Simulation summary

compound & space group & system & method & result & expt. \\
\hline
cadmium metastannate (CdSnO$_{3}$) & R32 & - & PBE & lattice constant a 5.629 Å; unit-cell parameter c 14.57 Å; mass density 6.954 g cm⁻³; avg. NN distance r$_{NN}$ 2.129 Å & CdSnO3 (perovskite type, Pnma): density 7.615 g/cm³ (X-ray cell volume) \\
BiScSTe$_{2}$ & - & isolated sheet & r2SCAN & lattice constant a 4.117 Å; avg. NN distance r$_{NN}$ 2.898 Å; thickness t measured between outermost atomic centres 6.810 Å; shortest S–neighbor distance in the first coordination shell 2.824 Å; longest S–X distance (X = first-shell neighbor) 3.039 Å & - \\
rocksalt strontia & Fm$\bar{3}$m & under an applied pressure of 8 GPa & r2SCAN & lattice constant a 5.046 Å; mass density 5.357 g cm⁻³; avg. NN distance r$_{NN}$ 2.523 Å; shortest O–neighbor distance in the first coordination shell 2.523 Å; longest O–X distance (X = first-shell neighbor) 2.523 Å; relative volume change -6.994 % & SrO (rock-salt, Fm-3m) at ambient pressure: a = 5.154 Å, density 5.1 g/cm³ \\
BFO (BiFeO$_{3}$) & R3c & FM & PBEsol & lattice constant a 5.454 Å; unit-cell parameter c 13.38 Å; mass density 9.043 g cm⁻³; avg. NN distance r$_{NN}$ 2.027 Å & BiFeO3 (R3c): a = 5.578, c = 13.865 Å (powder XRD), density 8.31 g/cm³ (polycrystal, pycnometer) \\
SrTi2HfO6 & R32 & - & PBE & lattice constant a 5.592 Å; unit-cell parameter c 13.22 Å; mass density 6.371 g cm⁻³; avg. NN distance r$_{NN}$ 2.027 Å; shortest Hf–neighbor distance in the first coordination shell 2.040 Å; longest Hf–X distance (X = first-shell neighbor) 2.040 Å & - \\
Al$_{2}$PBi & P3m1 & - & PBEsol & lattice constant a 4.161 Å; unit-cell parameter c 20.57 Å; mass density 4.748 g cm⁻³; avg. NN distance r$_{NN}$ 2.483 Å; shortest P–neighbor distance in the first coordination shell 2.366 Å; longest P–X distance (X = first-shell neighbor) 2.488 Å & - \\
HfNbTi2O8 & Pmmm & -2.4% biaxial strain in the (001) plane & r2SCAN & lattice constant a 2.989 Å; cell parameter along the b axis 6.461 Å; unit-cell parameter c 6.785 Å; mass density 6.274 g cm⁻³; avg. NN distance r$_{NN}$ 1.966 Å; shortest O–neighbor distance in the first coordination shell 1.903 Å & - \\
Ti$_{3}$Mo$_{3}$Al$_{2}$C$_{4}$ & P$\bar{3}$m1 & under an applied pressure of 4 GPa & r2SCAN & lattice constant a 3.042 Å; unit-cell parameter c 18.38 Å; mass density 6.013 g cm⁻³; avg. NN distance r$_{NN}$ 2.212 Å; shortest Al–neighbor distance in the first coordination shell 2.782 Å; longest Al–X distance (X = first-shell neighbor) 3.042 Å & - \\
VSiC$_{2}$ & P3m1 & (0001) biaxial strain, ε = -0.8% & PBEsol & lattice constant a 3.082 Å; unit-cell parameter c 10.40 Å; mass density 3.999 g cm⁻³; avg. NN distance r$_{NN}$ 1.892 Å; shortest V–neighbor distance in the first coordination shell 1.910 Å; longest V–X distance (X = first-shell neighbor) 1.999 Å & - \\
CaTi$_{2}$O$_{5}$ & Cmcm & - & r2SCAN & lattice constant a 3.772 Å; cell parameter along the b axis 11.06 Å; unit-cell parameter c 11.44 Å; mass density 3.003 g cm⁻³; avg. NN distance r$_{NN}$ 1.865 Å & - \\
InAuO & Cmme & (001) biaxial strain, ε = -2.25% & PBE & lattice constant a 6.259 Å; cell parameter along the b axis 8.280 Å; unit-cell parameter c 4.963 Å; mass density 8.465 g cm⁻³; avg. NN distance r$_{NN}$ 2.150 Å; perpendicular strain ε$_{⊥}$ along the (001) normal 3.960 % & - \\
Zn2MnP2O9 & I4cm & - & PBE+U & lattice constant a 9.103 Å; unit-cell parameter c 9.146 Å & - \\